Computed values

Ba₃Ti₂O₇ (Fmm2) | r²SCAN | average volume per atom 14.4 Å^3/atom
SrHf₁₅O₃₁ (P1) | r²SCAN | average volume per atom 12.0 Å^3/atom
Li3UF6 (Cmcm) | HSE06 | average volume per atom 10.7 Å^3/atom
TlScS₂ (P6₃/mmc) | r²SCAN+rVV10 | average volume per atom 22.8 Å^3/atom
BeGeP2 (I-42d) | r²SCAN+rVV10 | average volume per atom 17.4 Å^3/atom
PbPdO₂ (Imma) | r²SCAN+rVV10 | average volume per atom 14.9 Å^3/atom [measured: volume = 15.05 Å³/atom (diffraction)]
trigonal BaSi2 (P-3m1) | r²SCAN | average volume per atom 25.5 Å^3/atom [measured: volume = 25.20 Å³/atom (diffraction)]
NaCaI₃ (R3c) | r²SCAN | average volume per atom 39.4 Å^3/atom
W₂ReB₆ (Cmcm) | r²SCAN | average volume per atom 9.4 Å^3/atom
Cs2SnGe (I-4c2) | r²SCAN | average volume per atom 43.3 Å^3/atom
La₄Si₃ (I4̄3d) | r²SCAN | average volume per atom 29.2 Å^3/atom
Li₃MgPd₂H₁₂ (P4̄m2) | r²SCAN | average volume per atom 8.0 Å^3/atom
Zn₃GaAsS₃ (Pmm2) | r²SCAN+rVV10 | average volume per atom 20.2 Å^3/atom
YAuTe₂ (P3m1) | HSE06 | average volume per atom 30.9 Å^3/atom
Bi₃TeO₇ (C222₁) | r²SCAN | average volume per atom 15.3 Å^3/atom
HgSn₆ (Cmcm) | r²SCAN+rVV10 | average volume per atom 32.2 Å^3/atom
Mg₆Ni₅O₁₂ (P3₁) | r²SCAN+U | average volume per atom 9.4 Å^3/atom
LiAlSi₇As₂ (P3̄m1) | r²SCAN | average volume per atom 20.8 Å^3/atom
Ta₅GaSn₂ (I4/mcm) | r²SCAN+rVV10 | average volume per atom 17.9 Å^3/atom
LiCa₂AlC₂ (Ibam) | r²SCAN | average volume per atom 13.8 Å^3/atom
Ag2MgF8 (P21/c) | r²SCAN | average volume per atom 13.3 Å^3/atom
BaPb₂Co₃Ge₃O₁₂ (P6₃) | r²SCAN+U | average volume per atom 15.2 Å^3/atom
Ba₃Fe₄O₁₂ (Im3̄m) | r²SCAN | average volume per atom 12.2 Å^3/atom
ZnGa₄S₇ (C2) | r²SCAN | average volume per atom 21.3 Å^3/atom
Bi₂AsS₂ (C2/m) | rev-vdW-DF2 | average volume per atom 25.8 Å^3/atom
BaHo₂PdO₅ (P4/mbm) | r²SCAN | average volume per atom 13.6 Å^3/atom [measured: volume = 13.84 Å³/atom (diffraction)]
Ru₂GaP (P2₁) | LDA | average volume per atom 13.2 Å^3/atom
KHg₂NbMo₂Te₂Se₄ (Cm) | r²SCAN+rVV10 | average volume per atom 25.3 Å^3/atom
SiO₂ (Cc) | r²SCAN | average volume per atom 15.0 Å^3/atom [measured: volume = 14.74 Å³/atom (diffraction)]
Co₂VSb (Fm3̄m) | r²SCAN | average volume per atom 13.4 Å^3/atom
Li₂MgThS₄ (I4̄2m) | r²SCAN | average volume per atom 19.8 Å^3/atom
Pd4Au3In (I4/mmm) | r²SCAN | average volume per atom 16.4 Å^3/atom